| formula | symmetry | system | method | remark | result | expt. |
|---|---|---|---|---|---|---|
| L10 FeNi | - | (110) facet, 8.7 Å slab | DFT (PBEsol) | - | average DOS within approximately ±0.2 eV of the Fermi level 0.855 states/eV per atom; spin polarisation in the vicinity of the Fermi level -61.02 %; maximum local spin moment 2.922 Bohr magnetons | - |
| MoAs2 | C2/m | (100) surface, 7.9 Å film | r2SCAN meta-GGA | - | average DOS within approximately ±0.2 eV of the Fermi level 0.611 states/eV per atom | - |
| 3R-NbSe2 | R3m | - | LDA (VWN) | doubtful: the k-mesh, or the interpolation on it, may be too coarse | average DOS within approximately ±0.2 eV of the Fermi level 0.870 states/eV per atom | - |
| B2 IrAl | - | (110) facet, 14.8 Å slab | DFT (PBE) | - | average DOS within approximately ±0.2 eV of the Fermi level 0.265 states/eV per atom | - |
| monoclinic HfNiGeSi | P21/m | - | DFT (PBE) | - | average DOS within approximately ±0.2 eV of the Fermi level 0.465 states/eV per atom | - |
| AlIn | P4/mmm | (101) surface, 12.9 Å film | DFT-LDA | - | average DOS within approximately ±0.2 eV of the Fermi level 0.472 states/eV per atom | - |
| tetragonal AlCu | P4/mmm | (110) facet, 6.0 Å slab | DFT (PBEsol) | - | average DOS within approximately ±0.2 eV of the Fermi level 0.364 states/eV per atom | - |
| HfZr | - | thin film exposing the (11-20) face, around 10 Å in thickness | AM05 | doubtful | average DOS within approximately ±0.2 eV of the Fermi level 0.887 states/eV per atom | - |
| AlB2P2As | P3m1 | (11-20) surface, 5.0 Å film | DFT (PBEsol) | - | average DOS within approximately ±0.2 eV of the Fermi level 0.384 states/eV per atom | - |
| PtGe2 | - | thin film exposing the (010) face, around 12 Å in thickness | r2SCAN meta-GGA | - | average DOS within approximately ±0.2 eV of the Fermi level 0.408 states/eV per atom | - |
| orthorhombic NiCuAl2 | Imm2 | (100) facet, 6.9 Å slab | DFT (PBEsol) | doubtful | average DOS within approximately ±0.2 eV of the Fermi level 0.378 states/eV per atom | - |
| fcc Co | - | - | DFT-LDA | - | average DOS within approximately ±0.2 eV of the Fermi level 1.239 states/eV per atom; Fermi velocity averaged over the Fermi surface 3.510 10⁵ m/s; spin polarisation in the vicinity of the Fermi level -72.83 %; maximum local spin moment 1.631 Bohr magnetons | Co (cubic close-packed (fcc), nanocrystalline, Fm-3m): ordered moment 1.8 μB (film, 21.6 nm, for Co, 300 K, SQUID magnetometry) |